When unstrained CsLaCdTe3 (Cmcm) is measured, the volume is 39.28 Å³/atom (293 K, diffraction). According to DFT (r2SCAN), orthorhombic CsLaCdTe3 (space group Cmcm) (ε_[100] = +1.5%, uniaxial) has a V/N of 41.2 Å^3/atom.